Simulation summary

Nb$_3$VCN$_3$ (No. 25) was studied in PBE, where its d$_{max}$ from Nb to its first coordination shell equals 2.267 angstrom.
Ba$_2$ZnH$_6$ (No. 139) was studied in PET-MAD-S 1.6 (machine-learned potential), where its bulk modulus B$_0$ equals 37 GPa.
In the lab, CuAlSe2 (I-42d) shows a volume of 21.54 Å³/atom (diffraction). chalcopyrite copper aluminum diselenide (No. 122) was studied in PET-OMAD-S (machine-learned potential), where its cell volume per atom equals 21.3 Å³ per atom.
Within MACE-MPA-0 (machine-learned potential), SnSiO$_4$ (No. 3) (+2.4% biaxial strain in the (100) plane, other dimensions held) is found to have an energy difference ΔE with respect to the unstrained lattice of 3.822 meV atom⁻¹ and a half-trace of the in-plane stress tensor (compression negative) of 1.655 GPa.
Ge$_3$C (No. 156) was studied in PBE+D3, where its density of electronic states g(E) within roughly 0.2 eV on either side of the Fermi level equals 0.133 states/eV per atom.
Within HSE06@PBE, Pb$_2$HfZrO$_6$ (No. 99) (-1.6% biaxial strain in the (110) plane) is found to have a calculated band-gap energy of 3.18 eV.
Within PBEsol, WMoPtSi3 (Amm2) (on the lattice of WMoGeSi3) is found to have a density of electronic states g(E) within roughly 0.2 eV on either side of the Fermi level of 0.711 states/eV per atom.
Ge$_3$SnO$_8$ (No. 12) was studied in PBEsol (remark: doubtful), where its mean clamped-ion dielectric constant equals 4.527 and its zero-frequency electronic refractive index (directional average) equals 2.128.